Calculated properties

* InAlGa2O6 [R3]: GGA-PBEsol cell volume per atom 10.1 A^3/atom
* W3MoSe2Te6 [Pm]: LDA density of states within about 0.4 eV of the Fermi energy 0.292 states/eV per atom
* AgTe [F-43m], on the lattice of AgSe: PBE+D3(BJ) density of states within about 0.2 eV of the Fermi energy 0.640 states/eV per atom, average Fermi velocity 7.320 10⁵ m/s, single-crystal elastic constant C11 102.4 GPa, single-crystal elastic constant C12 127.2 GPa, single-crystal elastic constant C44 -21.11 GPa
* GaAlN2 [Pmn21]: PW91 hole effective mass (harmonic mean over directions) 0.625 mₑ
* Sr2SnZrO6 [P4/mmm], at 12 GPa: HSEsol calculated smallest direct gap 6.250 eV
* In8Te2Se5S, sheet, +1.5% uniaxial strain in its plane, at right angles to a shortest lattice vector: GGA-PBEsol electron affinity 4.37 eV
* PTaO4 [Cmcm]: GGA-PBE crystal density 6.753 g cm⁻³, average distance from each atom to its closest neighbor 1.641 Å, lattice parameter a 5.882 Å, lattice parameter b 8.348 Å, length of lattice vector c 5.527 Å, average distance from the Ta site to its 6 nearest neighbors 2.153 Å
* 2H-copper gallium oxide [P63/mmc], -1.5% biaxial strain in the (0001) plane, other dimensions held: GW (G0W0@PBE) calculated E_g 1.97 eV [lab value: unstrained CuGaO2 (delafossite): optical gap = 3.6 eV (direct absorption edge)]
* rock-salt aluminum nitride: AM05 cell volume per atom 8.3 A^3/atom [lab value: AlN (P63mc): volume = 10.43 Å³/atom (diffraction)]
* CdZn2S3 [P3m1], -3.6% uniaxial strain along [1-100], other dimensions held: r²SCAN calculated smallest direct gap 1.884 eV
* WNbCo6 [P4/mmm]: GGA-PBEsol cell volume per atom 11.3 A^3/atom
* strontium lanthanum gallate [I4mm], +1% uniaxial strain along [110]: GGA-PBEsol calculated E_g 3.27 eV